| Crystal | Space group | Case | Functional | Atomic volume [Å³/atom] | experiment |
|---|---|---|---|---|---|
| Fe₅Pt₃ | I4̄m2 | 6 GPa | MACE-MPA-0 (machine-learned potential) | 13.2 | - |
| Ag₃NbS₂Se₂ | Cmm2 | - | r2SCAN | 28.6 | - |
| InPtTi₆ | Pm3̄ | 3 GPa | PBEsol | 16.0 | - |
| h-boron nitride | - | - | rev-vdW-DF2 | 8.9 | volume = 9.04 Å³/atom (diffraction) |